Calculated properties

1. Mg₂AuGa₂ (C2/m, monoclinic), Li(Au), sublattice concentration 1/6: r2SCAN meta-GGA lattice constant a 10.01 Å, lattice constant b 3.522 Å, lattice constant c 11.16 Å, mean distance from the doped site to its 9 nearest neighbours 2.852 Å, change in volume per atom -0.630 %
2. In₂AlPAs₂ (P3m1, trigonal): r2SCAN meta-GGA lattice constant a 4.166 Å, lattice constant c 20.47 Å
3. Mn₄N₃ (I4/mmm, tetragonal), Cr(Mn) (5-fold site), sublattice concentration 1/20: r2SCAN meta-GGA lattice constant a 4.164 Å, lattice constant c 8.138 Å, mean distance from the doped site to its 5 nearest neighbours 2.060 Å, change in volume per atom -0.173 %
4. aluminium oxide (Al₂O₃) (Cm, monoclinic): HSE06 hybrid DFT lattice constant a 14.18 Å, lattice constant b 8.732 Å, lattice constant c 11.23 Å
5. inverse Heusler Fe₂CoGe: GGA-PBEsol lattice constant a 5.632 Å, density 9.046 g/cm³, mean distance to the nearest neighbour 2.439 Å, mean distance from Ge to its 8 nearest neighbours 2.439 Å; vs expt.: a = 5.76 Å (polycrystal, 295 K, X-ray diffraction)
6. Ag₃PSe₄ (Pmn2₁, orthorhombic), Nb(Ag) (site 2 of 2), sublattice concentration 1/12: GGA-PBEsol lattice constant a 7.863 Å, lattice constant b 7.217 Å, lattice constant c 6.798 Å, mean distance from the doped site to its 6 nearest neighbours 2.757 Å, change in volume per atom 3.535 %
7. Sc₂HfN₂ (R-3m, rhombohedral), Y(Sc), sublattice concentration 1/14: r2SCAN meta-GGA lattice constant a 3.225 Å, lattice constant c 23.90 Å, mean distance from the doped site to its 3 nearest neighbours 2.357 Å, change in volume per atom 1.282 %
8. Bi4Fe8SO17 (Pm): r2SCAN meta-GGA (remark: not the ground state) lattice constant a 8.201 Å, lattice constant b 6.149 Å, lattice constant c 8.381 Å